{"formula": "PbSnTe4Zn2", "sg": "C2/m, no. 12", "xc": "r2SCAN+SOC", "near-Fermi-level density of states (DOS, window half-width ≈ 0.2 eV) [states/eV per atom]": 0.228}
{"formula": "AgVZr", "sg": "P4/nmm, no. 129", "xc": "r2SCAN-L", "near-Fermi-level density of states (DOS, window half-width ≈ 0.2 eV) [states/eV per atom]": 0.868}
{"formula": "AlSi", "sg": "P21/m", "xc": "HSE", "near-Fermi-level density of states (DOS, window half-width ≈ 0.2 eV) [states/eV per atom]": 0.300, "average Fermi velocity [10⁵ m/s]": 11.72}
{"formula": "AgAlCu2S4", "sg": "I-42m, no. 121", "xc": "DFT-LDA", "near-Fermi-level density of states (DOS, window half-width ≈ 0.2 eV) [states/eV per atom]": 0.687}
{"formula": "L12 Au3Cu", "case": "biaxial ε∥ = +2%, (110) plane", "xc": "SCAN", "remark": "doubtful: the k-mesh, or the interpolation on it, may be too coarse", "near-Fermi-level density of states (DOS, window half-width ≈ 0.2 eV) [states/eV per atom]": 0.321, "average Fermi velocity [10⁵ m/s]": 8.679}
{"formula": "rock-salt hafnium mononitride", "sg": "Fm-3m, no. 225", "xc": "GGA-PBEsol", "near-Fermi-level density of states (DOS, window half-width ≈ 0.2 eV) [states/eV per atom]": 0.300, "average Fermi velocity [10⁵ m/s]": 11.03, "direction-averaged Drude plasma frequency [eV]": 9.313, "⟨ρλ⟩ (orientational average) [10⁻¹⁶ Ω m²]": 6.478, "lab value": "HfN (Fm-3m): plasma energy 8.01 eV (film, 295 K, Drude-Lorentz fit to published optical spectra)"}
{"formula": "H2TeTi", "sg": "R-3m, no. 166", "xc": "rSCAN", "near-Fermi-level density of states (DOS, window half-width ≈ 0.2 eV) [states/eV per atom]": 0.180}
{"formula": "Nb2Mo2CN3", "sg": "Pm", "xc": "r2SCAN+D3(BJ)-ATM", "near-Fermi-level density of states (DOS, window half-width ≈ 0.2 eV) [states/eV per atom]": 0.242}
{"formula": "MoZn2Al", "sg": "P4/mmm", "case": "+1.5% shear strain between [100] and [001]", "xc": "r²SCAN", "near-Fermi-level density of states (DOS, window half-width ≈ 0.2 eV) [states/eV per atom]": 0.551, "average Fermi velocity [10⁵ m/s]": 3.787, "E_strained − E_unstrained [meV per atom]": 1.109, "shear stress [GPa]": 1.645}
{"formula": "MgPd3Pt2", "sg": "P-3m1, no. 164", "case": "in the unit cell of MgPd3Ag2", "xc": "HSE", "near-Fermi-level density of states (DOS, window half-width ≈ 0.2 eV) [states/eV per atom]": 0.571}
{"formula": "Na2ZnSnSTe3", "sg": "Cm", "xc": "vdW-DF", "near-Fermi-level density of states (DOS, window half-width ≈ 0.2 eV) [states/eV per atom]": 0.074}
{"formula": "TaRhPt2", "sg": "P4/mmm", "xc": "N12-SX", "near-Fermi-level density of states (DOS, window half-width ≈ 0.2 eV) [states/eV per atom]": 0.171, "average Fermi velocity [10⁵ m/s]": 4.975}
{"formula": "PdY", "sg": "Cmcm, no. 63", "case": "in the unit cell of YNi", "xc": "r2SCAN+rVV10", "near-Fermi-level density of states (DOS, window half-width ≈ 0.2 eV) [states/eV per atom]": 0.666, "average Fermi velocity [10⁵ m/s]": 4.653}
{"formula": "Sr2NiCuSb2", "sg": "P-6m2", "xc": "r²SCAN", "near-Fermi-level density of states (DOS, window half-width ≈ 0.2 eV) [states/eV per atom]": 0.543}
{"formula": "Mn3Nb2Sc", "sg": "P4/mmm, no. 123", "xc": "HSE", "near-Fermi-level density of states (DOS, window half-width ≈ 0.2 eV) [states/eV per atom]": 0.567, "spin polarization around the Fermi energy [%]": -14.85, "maximum spin magnetic moment on a single atom [μ_B]": 3.936}
{"formula": "Cr5Ga2Zr", "sg": "P-4m2, no. 115", "xc": "SOGGA11", "near-Fermi-level density of states (DOS, window half-width ≈ 0.2 eV) [states/eV per atom]": 0.958}